AlWO4 (Pmn2_1, no. 31) by PBEsol => shear modulus 71 GPa, Young's modulus 179 GPa
Cd3In4Al (I4/mmm) by r2SCAN+rVV10 => density 7.46 g/cm³, energy above competing phases 90 meV/atom, cohesive energy 2.19 eV/atom, states at Fermi level 0.38 per eV per atom
ScZr2N3 (P6_3mc, no. 186) by isotropic Eliashberg theory in r2SCAN => superconducting temperature by isotropic Eliashberg theory 0.0 K
AlTi2O4 (Fd-3m) by PBEsol => magnetic moment 0.00 μB per atom
Pt4HgZn3(103) (P4/mmm, no. 123) by r2SCAN => surface energy 1.33 J/m²
Be2NbN3 (Cc) by r2SCAN => magnetic moment 0.00 μB per atom
scheelite-type BaMoO4 by r2SCAN => formation energy -2.76 eV per atom; vs experiment: formation enthalpy = -2.674 eV/atom
HfVF6 (Fm-3m, no. 225) by PBEsol+U (remark: without LO-TO splitting) => highest zone-center phonon 650 cm⁻¹
MoFe2Si5 (P-4n2) by r2SCAN => density 5.71 g/cm³, energy above competing phases 167 meV/atom, cohesive energy 4.97 eV/atom
SnBrF (P2_1, no. 4) by r2SCAN => formation energy -1.62 eV per atom
MgMo2O7 (P21/c) by r2SCAN+U => magnetic moment 0.00 μB per atom
Re2C (P6_3/mmc, no. 194) by r2SCAN+rVV10 => formation energy 0.13 eV per atom
Ni9MnTi6O24 (R3, no. 146) by r2SCANh => formation energy -2.33 eV per atom
Tl4ZnNb2O8 (C2/m, no. 12) by HSE06 => computed band gap 3.19 eV
TaRe2Al (Fm-3m, no. 225) by r2SCAN => bulk modulus 263 GPa
FeTiO3 (P-1, no. 2) by r2SCAN+U => volume 10.6 Å³ per atom; vs experiment: FeTiO3 (R-3): volume = 10.53 Å³/atom (diffraction)